Simulation summary

Within r2SCANh, Sc₂Se₂S (C2/m) is found to have a magnetic moment per atom of 0.00 μ_B/atom.

AlMgRb₂Ge₂ (Pccm) was studied in r²SCAN (remark: the magnetic order is undecided), where its magnetic moment per atom equals 0.09 μ_B/atom.

The neutral point defect V_Zr in Bi₁₅Co₁₃Zr₁₅ (Imm2) was studied in r²SCAN, where its change in net magnetic moment per vacancy equals 0.00 μB.

Within r2SCAN+rVV10, bismuth triselenide (P2₁/m) is found to have a ΔEf of -0.39 eV/atom. In experiments on Bi2Se3 (R-3m), the formation enthalpy is -139.6 kJ/mol (powder, 298 K, EMF of concentration cells).

GaAl2Sb3 (Cc) was studied in r2SCAN+rVV10, where its calculated density equals 4.68 g cm⁻³, its formation energy with respect to competing phases equals 3 meV per atom and its crystal binding energy relative to isolated atoms equals 3.38 eV/atom.

ordered Ge₀.₁₂₅Si₀.₈₇₅ (P4̄3m) was studied in HSE, where its calculated direct gap Eg^dir equals 0.96 eV, its calculated density equals 2.73 g cm⁻³ and its formation energy with respect to competing phases equals 6 meV per atom.

Within the study of a defect (r2SCAN+rVV10, against HSE06's band edges), the point defect Hᵢ in PtPbF₆ (R3̄) is found to have a formation energy of the defect with the Fermi level at mid-gap, under growth conditions that favour it of 1.03 eV and an E_f(H_i⁺, EF = E_VBM) of -1.58 eV.

A (100)-oriented surface of PtIrRe (Pnma) was studied in r2SCAN+rVV10, where its E_vac − EF equals 5.17 eV.

Within r²SCAN, Th₅N₄H₈ (R3̄m) is found to have a ΔEf of -1.16 eV/atom.

Within HSE, BSF (P3̄m1) is found to have a calculated Eg of 4.72 eV.

Sc₂Ba₆Te₃O₁₈ (Immm) was studied in r²SCAN, where its calculated density equals 6.28 g cm⁻³, its formation energy with respect to competing phases equals -50 meV per atom and its crystal binding energy relative to isolated atoms equals 5.33 eV/atom.

Within r²SCAN, a (100)-oriented surface of TlHfO₅As (Pna2₁) is found to have a surface energy γ of 0.95 J m⁻².

ordered HgTe₀.₅S₀.₅ (I4̄2d) was studied in r2SCAN+rVV10, where its atomic volume equals 29.9 Å³ per atom.

Within r2SCAN+rVV10, TiRaO₃ (Pm3̄m) is found to have a calculated density of 8.12 g cm⁻³, a formation energy with respect to competing phases of 21 meV per atom and a crystal binding energy relative to isolated atoms of 6.38 eV/atom.

Pt₂Ru₃ (R3̄m) was studied in r²SCAN, where its calculated Eg equals 0.00 eV.

Within r²SCAN, NbPtAl (Imma) is found to have a shear modulus of elasticity of 124 GPa and a Young's modulus of 310 GPa.